Simulation summary

## Ga$_2$ScB$_3$N$_6$ in R3, no. 146, pressure: 3 GPa
r2SCANh results
calculated smallest direct gap: 2.401 eV

## 3C-SiC in F-43m
r2SCAN+rVV10 results
volume: 10 Å³ per atom
lab value: volume = 10.35 Å³/atom (diffraction)

## TiNb$_3$ in P2/m, no. 10, fixed HfNb$_3$ cell
PBE results
calculated band gap: 0.0 eV

## Hf$_3$Mo$_3$C$_4$Si$_2$ in P-3m1, no. 164
PBE results
density of states within about 0.4 eV of the Fermi level: 0.464 states/eV per atom

## ordered In$_{0.5}$Al$_{0.5}$ScS$_3$ in R3, no. 146
LDA results
mean electron mass: 0.64 electron masses

## HfVCo$_2$Si$_2$ in Pmc2$_1$, no. 26
PBE results
volume: 13 Å³ per atom

## ordered Ta$_{0.5}$Nb$_{0.5}$N in Imm2, no. 44, +1.6% biaxial strain parallel to (001)
PET-OMat-S (machine-learned potential) results
volume: 11 Å³ per atom

## GeSb$_2$Te$_4$ in R3m, no. 160
LAK results
remark: doubtful: the gap is so narrow that the bands may be crossed or inverted
calculated smallest direct gap: 0.070 eV

## ordered NaGaSe$_{1.5}$Te$_{0.5}$ in P3m1, no. 156
LDA results
volume: 24 Å³ per atom

## MnCd2S3 in I-4m2, on the lattice of MnHg2S3
HSE06 results
net moment: 0.0 μB per atom

## frohbergite (FeTe$_2$), under uniaxial strain of +2% in the [010] direction
PBEsol results
density of states within about 0.2 eV of the Fermi level: 0.119 states/eV per atom
energy relative to the unstrained cell: 5.691 meV/atom
uniaxial stress, positive in tension: 4.502 GPa

## MgAg2In in Fm-3m, -3% uniaxial strain along [111]
PBE+D3 results
remark: doubtful: the k-mesh, or the interpolation on it, may be too coarse
density of states within about 0.2 eV of the Fermi level: 0.205 states/eV per atom
mean Fermi velocity: 14.14 10⁵ m/s

## β-NaFeO2-type LiInSe$_2$
PBE+rVV10L results
volume: 27 Å³ per atom

## Ga$_2$AlSb$_3$ in C222$_1$, no. 20
PBEsol results
shear modulus (Hill average): 30.55 GPa
Young's modulus (Hill average): 76.76 GPa
Poisson's ratio (Hill average): 0.257
Vickers hardness (empirical estimate): 4.612 GPa
longitudinal speed of sound in a polycrystal: 4.269 km/s

## SnSi$_4$C$_3$Ge$_2$ in P3m1, no. 156
PBEsol results
density of states within about 0.2 eV of the Fermi level: 0.205 states/eV per atom

## KTiS$_2$ in R-3m, no. 166, (11-20) plane strained biaxially by +3%, remaining dimensions unchanged
PBEsol results
calculated band gap: 0.0 eV

## SmCoGa in Pnma, no. 62
PBE results
lattice constant a: 8.170 Å
lattice constant b: 4.119 Å
lattice constant c: 7.626 Å
lab value: a = 6.868, b = 4.493, c = 7.253 Å (diffraction, on the paper's own axes)

## ordered Ge$_{0.5}$Sn$_{0.5}$Se$_2$, 2D slab, ε$_{biax}$ = +3.2% in plane
PBE results
mean distance to the nearest neighbour: 2.662 Å
height between the outermost atoms: 3.063 Å
shortest distance from Sn to its first shell of neighbours: 2.756 Å
longest distance from Sn to its first shell of neighbours: 2.770 Å

## LiNbCl$_6$ in R-3, no. 148, under uniaxial strain of -2.4% in the [0001] direction
LDA results
calculated band gap: 1.9 eV

## Sr$_2$NI in R-3m, no. 166
PBE results
energy of formation: -1.1 eV per atom

## Ge$_2$Sc$_2$Te$_5$ in P3m1, no. 156
HSE06 results
calculated band gap: 0.0 eV

## HfZr3O8 in Pm-3m
HSE03 results
calculated smallest direct gap: 4.773 eV

## ScTaGa2As2 in F222, +1.5% biaxial strain in the (100) plane
PBE results
density of states within about 0.2 eV of the Fermi level: 0.413 states/eV per atom

## SnSi$_6$Ge$_7$ in R3, no. 146, (0001) plane strained biaxially by +1.6%, remaining dimensions unchanged
GFN1-xTB (tight binding) results
mean electron mass: 0.34 electron masses